Computed values

When orthorhombic Mg2ZnSn3O6 (Fmm2, #42) is calculated with DFT-PBEsol, the static dielectric constant is 9.9.

We ran DFT (r2SCAN) on In3GaN3Sb (Pm) (remark: without LO-TO splitting) and found that its highest zone-center phonon frequency is 642 cm⁻¹.

We ran DFT (r2SCAN) on KGaSe2 (C2/c) (+2.4% biaxial strain in the (001) plane, other dimensions held) and found that its static dielectric constant is 8.3.

When CsAgSe (P4/nmm) is calculated with DFT (LDA) (remark: without LO-TO splitting), the highest zone-center phonon frequency is 146 cm⁻¹.

When rhombohedral InAl5N4As2 (R3, #146) (+2.4% biaxial strain in the (0001) plane) is calculated with hybrid DFT (HSE06), the computed band gap is 1.59 eV.

When hexagonal KLiTe (P-6m2, #187) is calculated with optPBE-vdW (remark: doubtful), the hole mass (harmonic mean over directions) is 0.778 m_e.

When tetragonal CsRb2KS2 (P-4m2, #115) (+3.6% uniaxial strain along [100], other dimensions held) is calculated with DFT (r2SCAN), the mean distance to the nearest neighbour is 3.365 Å, the shortest distance from K to its first shell of neighbours is 3.312 Å and the longest distance from K to its first shell of neighbours is 3.400 Å.

We ran DFT-PBEsol on monoclinic Sn3Pb3Si4Ge2 (Cm, #8) and found that its density of states within about 0.4 eV of the Fermi level is 0.090 states/eV per atom, its highest zone-centre vibration of the computed cell is 365.5 cm⁻¹ and its energy of mixing from Sn3Si2Ge and Pb3Si2Ge in the Imm2 structure is 9.043 meV/atom.

When TaRu3AlZn (I4/mmm) is calculated with DFT-PBEsol, the density of states within about 0.4 eV of the Fermi level is 0.638 states/eV per atom, the shear modulus (Hill average) is 108.6 GPa, the Young's modulus (Hill average) is 281.9 GPa, the highest zone-centre vibration of the computed cell is 323.8 cm⁻¹, the Poisson's ratio (Hill average) is 0.298 and the longitudinal speed of sound in a polycrystal is 5.761 km/s.

We ran SCAN on cubic VPtGa (F-43m, #216) and found that its hole mass (harmonic mean over directions) is 0.442 m_e.

When tetragonal BaTiNiAs2 (I-4m2, #119) is calculated with PET-OMat-S (machine-learned potential), the volume is 22.1 Å³ per atom.

When trigonal ordered In0.5Ga0.5N (P3m1, #156) is calculated with evGW@r2SCAN, the computed band gap is 1.38 eV. In the lab, In0.5Ga0.5N (alloy, wurtzite, P63mc) shows a band gap of 1.75 eV (film, 295 K, optical absorption).